We ran DFT-PBEsol on Ta3WC4 in C2/c, No. 15 (under uniaxial strain of +0.8% in the [100] direction) and found that its theoretical band gap Eg is 0.00 eV.
When HgGeO3 in R32 (-3% biaxial strain in the (0001) plane, other dimensions held) is calculated with DFT-PBEsol, the theoretical band gap Eg is 0.00 eV.
When PdNiGe2 in Pmn21 (+1.5% biaxial strain in the (001) plane) is calculated with rev-vdW-DF2, the theoretical band gap Eg is 0.00 eV.
We ran HSE06@PBE on Al3P2As in Imm2, No. 44 and found that its theoretical band gap Eg is 2.15 eV.
When wurtzite BeO in P63mc (+1.6% uniaxial strain along [0001], other dimensions held) is calculated with GW (G₀W₀@LDA), the theoretical band gap Eg is 10.49 eV. Experimentally, unstrained BeO (P63mc) has a band gap of 10.4 eV.
We ran r²SCAN+rVV10 on SbAlP2 in Cm, No. 8 and found that its theoretical band gap Eg is 0.57 eV.
When GeSi2 in I-4m2, No. 119 is calculated with r²SCAN+rVV10, the theoretical band gap Eg is 0.69 eV.
We ran HSE06@PBE on MgZnO2 in Ima2 (+1.5% uniaxial strain along [010]) and found that its theoretical band gap Eg is 3.55 eV. Experiment gives MgZnO2 (alloy, P63mc) a band gap of 4.5 eV (film).
We ran HSE06@PBE on HfF2I2 in Cmmm and found that its theoretical band gap Eg is 2.73 eV.
We ran rVV10 on GaN in P63/mmc and found that its theoretical band gap Eg is 1.05 eV. In experiments on GaN (P63mc), the band gap is 3.39 eV (bulk).
When Zr4CBi4 in I4/mmm, No. 139 is calculated with HSEsol, the theoretical band gap Eg is 0.00 eV.
When TiMoTe4 in C2/m, No. 12 (+2% [010] uniaxial strain, lateral dimensions fixed) is calculated with rev-vdW-DF2, the theoretical band gap Eg is 0.00 eV.
We ran PBE+SOC on CsAuSe in Cmcm (+2.25% biaxial strain in the (001) plane) and found that its theoretical band gap Eg is 1.61 eV.
When Zr3VS8 in P2/m is calculated with r²SCAN+rVV10, the theoretical band gap Eg is 0.00 eV.
We ran hybrid DFT (HSE06) on cubic GeTe and found that its theoretical band gap Eg is 0.58 eV. Measurements on GeTe (amorphous) find an optical gap of 0.7 eV (298 K, Tauc gap).
We ran PBEsol+D3(BJ) on β-SiC (under an applied pressure of 6 GPa) and found that its theoretical band gap Eg is 1.21 eV. In the lab, SiC (β (cubic, 3C), F-43m) at ambient pressure shows a band gap of 2.3 eV.
When TiSiC2 in P3m1, No. 156 is calculated with hybrid DFT (HSE06), the theoretical band gap Eg is 1.89 eV.
When rutile GeO2 (under uniaxial strain of +1.5% in the [001] direction) is calculated with HSE06@PBE, the theoretical band gap Eg is 3.25 eV. Experiment gives unstrained GeO2 (rutile, P42/mnm) a band gap of 4.68 eV (10 K, optical absorption).
When Pd2NiB3 in Cmcm, No. 63 (under uniaxial strain of +3% in the [010] direction) is calculated with DFT-PBE, the theoretical band gap Eg is 0.00 eV.
When ordered Mg0.25Zn0.75O in P-4m2, No. 115 (+4.5% [110] uniaxial strain, lateral dimensions fixed) is calculated with DFT-PBEsol, the theoretical band gap Eg is 1.03 eV. As measured, Mg0.25Zn0.75O (alloy, P63mc) has a band gap of 3.83 eV (film, optical absorption).
When ordered In0.5Ga0.5P0.25Sb0.75 in Amm2, No. 38 (biaxially strained by +0.8% in the (001) plane) is calculated with PBE+D3, the theoretical band gap Eg is 0.00 eV.
We ran DFT-PBE on Zn3SSe2 in I-4m2, No. 119 (under uniaxial strain of -3% in the [001] direction) and found that its theoretical band gap Eg is 1.55 eV.
We ran GW (G₀W₀@PBE) on BePdF6 in R-3, No. 148 and found that its theoretical band gap Eg is 3.69 eV.
When Fe2PtMn in I4/mmm is calculated with DFT-PBE (remark: not the ground state), the theoretical band gap Eg is 0.00 eV.
When Zr3Si3N8 in R3, No. 146 is calculated with BLYP, the theoretical band gap Eg is 2.45 eV.
We ran PW91 on ordered TiMo0.5W0.5Si4 in C222, No. 21 and found that its theoretical band gap Eg is 0.00 eV.
When ordered Ga0.375Al0.625N in Cm, No. 8 ((001) in-plane biaxial strain of -1.5%, no out-of-plane cell relaxation) is calculated with HSE06@PBE, the theoretical band gap Eg is 4.84 eV.
When TaNbCN in Pmm2, No. 25 (biaxially strained by +2.4% in the (010) plane) is calculated with DFT (r2SCAN), the theoretical band gap Eg is 0.00 eV.
When ScNbO4 in P-4m2, No. 115 (using the YNbO4 cell parameters) is calculated with SCAN, the theoretical band gap Eg is 2.25 eV. In the lab, unstrained ScNbO4 (monoclinic wolframite-type, P2/c) shows a band gap of 4.8 eV (powder, UV-vis diffuse reflectance).
We ran TPSS on ordered Hg0.5Zn0.5Se in P3m1, No. 156 (biaxially strained by -1.6% in the (10-10) plane) and found that its theoretical band gap Eg is 0.00 eV.
When ordered Sc0.25Ga0.25Al0.5N in Pm, No. 6 ((001) in-plane biaxial strain of +1.6%, no out-of-plane cell relaxation) is calculated with hybrid DFT (HSE06), the theoretical band gap Eg is 4.14 eV.
When GeSiO4 in Cmmm is calculated with PBE0@PBE, the theoretical band gap Eg is 5.28 eV.